Y3Ni6Ga2 (Im-3m) by isotropic Eliashberg theory in r2SCAN → superconducting temperature by isotropic Eliashberg theory in r2SCAN 0.3 K
Nd4SbTe3 (I4/mmm) by isotropic Eliashberg theory in r2SCAN → superconducting temperature by isotropic Eliashberg theory in r2SCAN 0.2 K
Sc2Pt3Ga5 (Cmc21) by isotropic Eliashberg theory in r2SCAN → superconducting temperature by isotropic Eliashberg theory in r2SCAN 1.3 K
ZrTaSi (Pnma) by isotropic Eliashberg theory in r2SCAN → superconducting temperature by isotropic Eliashberg theory in r2SCAN 0.0 K
TmZr2Pb (Cmcm) by isotropic Eliashberg theory in r2SCAN → superconducting temperature by isotropic Eliashberg theory in r2SCAN 0.0 K
HfZr5N6 (C2/m) by isotropic Eliashberg theory in r2SCAN → superconducting temperature by isotropic Eliashberg theory in r2SCAN 12.5 K
Pr3Sn5 (Cmcm) by isotropic Eliashberg theory in r2SCAN → superconducting temperature by isotropic Eliashberg theory in r2SCAN 5.4 K
Ca3Al2Si2 (Immm) by isotropic Eliashberg theory in r2SCAN → superconducting temperature by isotropic Eliashberg theory in r2SCAN 0.0 K
Pr2Cu2Ge3 (Cmcm) by isotropic Eliashberg theory in r2SCAN → superconducting temperature by isotropic Eliashberg theory in r2SCAN 0.0 K
VB3 (C2/m) by isotropic Eliashberg theory in r2SCAN → superconducting temperature by isotropic Eliashberg theory in r2SCAN 0.0 K
SrGaGe (P63/mmc) by isotropic Eliashberg theory in r2SCAN → superconducting temperature by isotropic Eliashberg theory in r2SCAN 3.5 K
HfIrSi (Pnma) by isotropic Eliashberg theory in r2SCAN → superconducting temperature by isotropic Eliashberg theory in r2SCAN 6.7 K; vs measured: superconducting temperature = 3.5 K (C37 (Co2Si type))
ThRhGa (P-62m) by isotropic Eliashberg theory in r2SCAN → superconducting temperature by isotropic Eliashberg theory in r2SCAN 0.5 K
ZnZr6N4 (Cmcm) by isotropic Eliashberg theory in r2SCAN → superconducting temperature by isotropic Eliashberg theory in r2SCAN 0.8 K
NiPd3Si4 (P21/m) by isotropic Eliashberg theory in r2SCAN → superconducting temperature by isotropic Eliashberg theory in r2SCAN 0.0 K
Sr3Cu4Zn4 (Immm) by isotropic Eliashberg theory in r2SCAN → superconducting temperature by isotropic Eliashberg theory in r2SCAN 0.4 K
Sc2Hf3N4 (C2/m) by isotropic Eliashberg theory in r2SCAN → superconducting temperature by isotropic Eliashberg theory in r2SCAN 1.9 K
Ba12Pd5Cu (C2/m) by isotropic Eliashberg theory in r2SCAN → superconducting temperature by isotropic Eliashberg theory in r2SCAN 0.0 K
NiPd2Te2 (Ibam) by isotropic Eliashberg theory in r2SCAN → superconducting temperature by isotropic Eliashberg theory in r2SCAN 0.1 K
MgPd5 (R32) by isotropic Eliashberg theory in r2SCAN → superconducting temperature by isotropic Eliashberg theory in r2SCAN 0.0 K
Ta5W11 (Pm) by isotropic Eliashberg theory in r2SCAN → superconducting temperature by isotropic Eliashberg theory in r2SCAN 0.0 K
B2 CaPd by isotropic Eliashberg theory in r2SCAN → superconducting temperature by isotropic Eliashberg theory in r2SCAN 0.0 K
Ti4WC5 (C2/m) by isotropic Eliashberg theory in r2SCAN → superconducting temperature by isotropic Eliashberg theory in r2SCAN 2.1 K
Zr4TiN5 (I4/m) by isotropic Eliashberg theory in r2SCAN → superconducting temperature by isotropic Eliashberg theory in r2SCAN 15.3 K
Ba3Cu4Sb4 (C2/m) by isotropic Eliashberg theory in r2SCAN → superconducting temperature by isotropic Eliashberg theory in r2SCAN 0.0 K
Tm3Os (Pnma) by isotropic Eliashberg theory in r2SCAN → superconducting temperature by isotropic Eliashberg theory in r2SCAN 0.2 K
SrGe2 (strontium digermanide) (P-3m1) by isotropic Eliashberg theory in r2SCAN → superconducting temperature by isotropic Eliashberg theory in r2SCAN 0.0 K
rock-salt scandium monosulfide by isotropic Eliashberg theory in r2SCAN → superconducting temperature by isotropic Eliashberg theory in r2SCAN 8.2 K; vs measured: superconducting temperature = 4.8 K (by specific heat, on a polycrystal)
BiThTe (P4/nmm) by isotropic Eliashberg theory in r2SCAN → superconducting temperature by isotropic Eliashberg theory in r2SCAN 0.0 K
TaGe2 (P6222) by isotropic Eliashberg theory in r2SCAN → superconducting temperature by isotropic Eliashberg theory in r2SCAN 3.0 K; vs measured: superconducting temperature = 1.93 K (C40, bulk specimen)
Zr8C3O2 (C2/m) by isotropic Eliashberg theory in r2SCAN → superconducting temperature by isotropic Eliashberg theory in r2SCAN 2.1 K
In3Te2 (R-3m) by isotropic Eliashberg theory in r2SCAN → superconducting temperature by isotropic Eliashberg theory in r2SCAN 0.6 K